Simulation summary

We ran rev-vdW-DF2 on monoclinic GeHfTe₄ (P2₁/m) (nonmagnetic calculation) and found that its volume is 32.8 Å³ per atom. In experiments on GeHfTe4 (Cmc21), the volume is 29.03 Å³/atom (290 K, diffraction).
We ran r2SCAN+rVV10 on tetragonal Ag₂GeHgS₄ (I4̄) and found that its density is 5.61 g/cm³, its energy above competing phases is 5 meV/atom and its cohesive energy is 3.21 eV/atom. In experiments on Ag2GeHgS4 (orthorhombic), the density is 5.629 g/cm³ (X-ray density).